compound; space group; system; theory; result; expt.
Sn₂GeSi₅; R3m, rhombohedral; -; HSE06; calculated smallest direct gap 0.752 eV; -
Al₂GaBAs₄; P3m1, trigonal; lattice fixed to that of GaAl₂BP₄; r²SCAN50; calculated smallest direct gap 3.275 eV; -
w-boron nitride; -; +1.5% shear, axes [11-20] and [1-100]; PBEsol; calculated smallest direct gap 8.139 eV; BN (hexagonal (layered), P63/mmc): smallest direct gap 6.42 eV (film, 300 K, photocurrent excitation spectroscopy)
FrCsAt2; P4/mmm; +1.6% biaxial strain in the (001) plane; HSE06; calculated smallest direct gap 3.455 eV; -
Hg₃K₃Rb₃Te₂Se; Imm2, orthorhombic; at a pressure of 3 GPa; r²SCAN+SOC; calculated smallest direct gap 1.965 eV; -
RbCs2TeH; P4/mmm; -; DD-r²SCANH; calculated smallest direct gap 3.738 eV; -
GaAlPSb; P3m1; -; HISS+SOC; calculated smallest direct gap 0.940 eV; -
kesterite CZGS; -; -; HSE06; calculated smallest direct gap 1.905 eV; band gap 1.85 eV (kesterite, direct)
Ag2RbPS4; I-42m; on the lattice of Na2RbPS4; DD-RSH-CAM; calculated smallest direct gap 3.713 eV; -
ZrBi₂SrO₆; R3, rhombohedral; at a pressure of 4 GPa; r²SCANh; calculated smallest direct gap 4.186 eV; -
GeSiC₂; P-4m2, tetragonal; (001) plane strained biaxially by +2%; HSE06; calculated smallest direct gap 2.569 eV; -
ZnCa₂O₂Br₂; C2/m, monoclinic; -; DD-RSH-CAM; calculated smallest direct gap 6.556 eV; -
Ga₂AlInSb₄; Amm2, orthorhombic; -; HSE06; calculated smallest direct gap 0.718 eV; -
rubidium hydrogen sulfide; Cmcm, orthorhombic; -; r²SCANh; calculated smallest direct gap 4.170 eV; -
Ga2Al3N5; R3m; -2.4% biaxial strain in the (0001) plane; HSE06; calculated smallest direct gap 4.342 eV; Al0.6Ga0.4N (alloy, wurtzite, P63mc): band gap 4.72 eV (film, 295 K, optical transmission)
copper thiophosphate; I-42m, tetragonal; -; HISS; calculated smallest direct gap 2.795 eV; -
InLaFr₂I₆; Fm-3m, cubic; -; HSE06; calculated smallest direct gap 3.209 eV; -
4H-zinc sulphide; -; (0001) plane strained biaxially by +1.2%; MN15; calculated smallest direct gap 4.851 eV; unstrained ZnS (4H, P63mc): band gap 3.85 eV
Sb₂S₂Se; R-3m, rhombohedral; -; HSE06+D3; calculated smallest direct gap 1.022 eV; Sb2S2Se (alloy, Pnma): band gap 1.42 eV (film, optical transmission)
GaAl2N3; I-4m2; -; HSE06@PBE; calculated smallest direct gap 4.575 eV; GaAl2N3 (alloy, P63mc): band gap 4.87 eV (film, optical transmittance and reflectance)
AlGa₃N₄; P-43m, cubic; (001) plane strained biaxially by +1.6%; WC; calculated smallest direct gap 2.234 eV; AlGa3N4 (alloy, P63mc): band gap 3.95 eV (film, 106 nm, 300 K, spectroscopic ellipsometry)
Sn₂Pb₃MgSe₆; P3m1, trigonal; -; HSE06; calculated smallest direct gap 0.364 eV; -
ZnIn2Se4; I-4; -; HSE06; calculated smallest direct gap 1.953 eV; smallest direct gap 1.82 eV (thiogallate, 300 K, optical)
As₂OSeS; P1, triclinic; (010) plane strained biaxially by -2.4%, remaining dimensions unchanged; r2SCAN; calculated smallest direct gap 1.013 eV; -
MgAl2O4; Cmcm; +2.25% uniaxial strain along [100]; r2SCAN; calculated smallest direct gap 6.071 eV; -
SrGa2O4; P21/m; on the lattice of SrIn2O4; r2SCAN; calculated smallest direct gap 2.702 eV; -
8H-SiC; P63mc; +3% uniaxial strain along [0001]; r2SCAN; calculated smallest direct gap 3.252 eV; unstrained SiC (3C, F-43m): smallest direct gap 6.0 eV (298 K)
Cd₂Be₂SeTe₃; Amm2, orthorhombic; -; TASK; calculated smallest direct gap 2.314 eV; -
scandium dioxide; C2/m, monoclinic; +3% uniaxial deformation along [100]; HSE06; "calculated smallest direct gap 5.373 eV; energy relative to the unstrained cell 7.398 meV/atom; uniaxial stress, positive in tension 7.601 GPa"; -
Tl₂YLaS₄; P2/m, monoclinic; (001) plane strained biaxially by +2.4%, remaining dimensions unchanged; PBEsol; calculated smallest direct gap 1.854 eV; -
Bi₂SrO₄; C2/m, monoclinic; (100) plane strained biaxially by -1.5%; PBE0+SOC; calculated smallest direct gap 4.417 eV; -
AuAlSe2; I-42d; -; HISS; calculated smallest direct gap 1.579 eV; -